## VO2 (Fm-3m)
DFT (PBE) results
mean atomic volume: 8.9 Å^3/atom
measured: VO2 (P21/c): volume 9.84 Å³/atom (diffraction)

## otavite (CdCO3) (R-3c), -3.6% biaxial strain in the (10-10) plane
PBEsol+D3(BJ)-ATM results
mean atomic volume: 10.9 Å^3/atom
measured: unstrained CdCO3 (R-3c): volume 11.39 Å³/atom (diffraction)

## AlGa6Sb7 (Imm2, no. 44), P = 1.5 GPa
r2SCAN meta-GGA results
mean atomic volume: 28.2 Å^3/atom

## GaAl3Sb4 (Pmm2)
DFT-LDA results
mean atomic volume: 27.2 Å^3/atom

## TiIn (P4/mmm)
DFT (PBE) results
mean atomic volume: 19.4 Å^3/atom

## Mg3S2Se (P3m1, no. 156)
DFT (PBE) results
mean atomic volume: 24.3 Å^3/atom

## titanium dioxide (P3121, no. 152)
DFT (PBE) results
mean atomic volume: 20.2 Å^3/atom
measured: TiO2 (P42/mnm): volume 10.39 Å³/atom (diffraction)

## CN2Ti3 (P-3m1, no. 164), (11-20) biaxial strain, ε = +1.5%
DFT (PBE) results
mean atomic volume: 10.0 Å^3/atom

## C3Si5 (P-43m, no. 215)
DFT (PBE) results
mean atomic volume: 12.8 Å^3/atom

## IrNi2Si6 (P-3m1)
DFT (PBE) results
mean atomic volume: 14.2 Å^3/atom

## ordered W0.5Mo0.5Se2 (P-3m1, no. 164), (0001) biaxial strain, ε = +0.5%
GFN1-xTB (tight binding) results
mean atomic volume: 19.5 Å^3/atom

## GaYN2 (R3m)
MS2 results
mean atomic volume: 14.7 Å^3/atom